First-principles data

crystal	space group	system	theory	remark	result	observed
ordered In1.5Ga1.5AsBi2	Pmm2	-	r²SCAN	metallic, and in good metals electrons carry most of the heat; the lattice part leaves out scattering by electrons, so may be too high	wavenumber of the lowest-lying optical phonon at the Brillouin zone centre (negative if imaginary) 19.26 1/cm; lattice thermal conductivity (κ_xx + κ_yy + κ_zz)/3 at room temperature 2.988 W/mK; κ_l,avg (300 K, no isotope scattering) 2.996 W/mK	-
intermetallic SrMg4Sc	F-43m	+1.6% axial strain in the [110] direction	LDA	-	computed energy band gap 0.00 eV	-
ordered Na0.6Li0.4I	Imm2	-	PBEsol+D3(BJ)	-	heat of formation -1.58 eV per atom	-
BaPO3	Fm-3m	-	PBEsol	without LO-TO splitting	maximum zone-center phonon frequency (no LO-TO splitting) 602 1/cm	-
titanium tin sulfide (TiSnS4)	P-3m1	under biaxial strain of +2.25% in the (0001) plane	HSE06+D3(BJ)	-	computed smallest direct gap 1.307 eV	-
intermetallic Zr2MoAu	Fm-3m	under biaxial strain of +1% in the (001) plane	PBEsol	-	wavenumber of the lowest-lying optical phonon at the Brillouin zone centre (negative if imaginary) 122.0 1/cm	-
ordered Al2S2Te0.5Se0.5	Cm	under biaxial strain of -3% in the (100) plane	r2SCAN+D3(BJ)	-	average volume per atom 21.9 Å³ per atom	-
intermetallic Ni3Al2Bi	P-6m2	-	SevenNet-0 (machine-learned potential)	-	Voigt–Reuss–Hill shear modulus 35.11 GPa; E_VRH 95.33 GPa; C11 166.8 GPa; C12 96.27 GPa; C13 68.48 GPa; C33 204.2 GPa	-
Y5Si2O12	C2/m	-	HSE06	-	average volume per atom 12.1 Å³ per atom	-
intermetallic Cu3Zn	P4/mmm	-	HSE06	-	average volume per atom 12.5 Å³ per atom	-
PtAg2	Cmcm	-	PBEsol	-	heat of formation 0.03 eV per atom	-
ordered KNa0.5Li0.5Te0.75Se0.25	Fmm2	-	PET-OMat-S (machine-learned potential)	-	heat of formation -1.05 eV per atom	-
RhSi	P21/c	-	r²SCAN	-	density of states within about 0.2 eV of the Fermi energy 0.088 states/eV per atom	-
intermetallic V5Al	Cmmm	under an applied pressure of 20 GPa	HISS	-	computed energy band gap 0.00 eV	-
TaPd3	R-3m	-	BLYP	-	computed energy band gap 0.00 eV	-
Sc2S2Te	Immm	-	M11-L	-	directional harmonic mean hole mass ⟨1/m_h*⟩⁻¹ 0.369 m0	-
CaTeF6	C2/m	-	PBEsol	-	average volume per atom 20.0 Å³ per atom	-
intermetallic Mg3Y6AlIn2	Immm	-	HSEsol	-	density of states within about 0.4 eV of the Fermi energy 0.480 states/eV per atom; formation energy referenced to the Fm-3m phases of MgY2Al and MgY2In -1.589 meV/atom	-
BaSiF6	Fm-3m	-	r2SCAN+D3(BJ)	-	heat of formation -3.76 eV per atom	BaSiF6 (R-3m): formation enthalpy = -677.42 kcal/mol
strontium gallium hydride (SrGa2H2)	P-3m1	-	HSE06	-	average volume per atom 15.8 Å³ per atom	volume = 15.71 Å³/atom (diffraction)
calcium copper arsenide (CaCu4As2)	R-3m	+6.75% [0001]/[1-100] shear strain	PBEsol	-	density of states within about 0.2 eV of the Fermi energy 0.213 states/eV per atom; strain energy E_s 5.960 meV/atom; stress in shear 1.801 GPa	-
PdRb2OSe	Imm2	+3.6% [010]/[001] shear strain	PET-OMat-S (machine-learned potential)	without LO-TO splitting	maximum zone-center phonon frequency (no LO-TO splitting) 388 1/cm	-
chalcopyrite InCuS2	-	under biaxial strain of +3% in the (001) plane	r²SCAN	-	strain energy E_s 8.183 meV/atom; mean biaxial stress (tension positive) 2.019 GPa	-
SbF3	Ama2	at 1 GPa	DD-RSH-CAM	-	computed smallest direct gap 8.010 eV	-
K2SeI4	I4/mmm	+2.25% [001]/[110] shear strain	DD-r2SCANH	-	computed smallest direct gap 3.217 eV	-
ordered Mg0.5Zn0.5SiP2	I-4	-	DD-r2SCANH+SOC	-	computed energy band gap 2.16 eV	-
Ni2AuSi	P4/mmm	on the lattice of Ni2AuGa	r²SCAN	-	Fermi velocity averaged over the Fermi surface 3.369 10⁵ m/s; DOS spin polarization near E_F 2.92 %; polarization-averaged intraband plasma energy 4.601 eV; basal-plane Drude plasma energy ħω_p 4.728 eV; ρ_0λ averaged over transport directions 9.504 10⁻¹⁶ Ω m²	-
ordered Mg0.75Zn0.25S	R-3m	-	r²SCAN	-	static k value 23.3	-
zirconium sulfide (ZrS3)	P21/m	-1.5% axial strain in the [010] direction	rVV10	-	average volume per atom 21.2 Å³ per atom	-
cesium calcium magnesium arsenide (Cs2CaMgAs2)	P-4m2	-	PBEsol	-	wavenumber of the lowest-lying optical phonon at the Brillouin zone centre (negative if imaginary) 51.73 1/cm; one-third of the trace of the high-frequency dielectric tensor 6.876; lattice thermal conductivity (κ_xx + κ_yy + κ_zz)/3 at room temperature 1.201 W/mK; lattice thermal conductivity perpendicular to the c axis at room temperature 1.492 W/mK; κ_ph ∥ c at room temperature 0.621 W/mK; κ_l,avg (300 K, no isotope scattering) 1.211 W/mK	-
iron gallium carbide (Fe6Ga2C)	P4/mmm	-	r²SCAN	-	crystal density 7.781 g/cm³; average nearest-neighbour interatomic distance 2.205 Å; unit-cell parameter a 3.777 Å; lattice parameter c 7.279 Å; average first-shell bond length around the Fe site 2.459 Å	-
Ga2InY3La3Ge3	C2	-	PBEsol	-	average volume per atom 25.3 Å³ per atom	-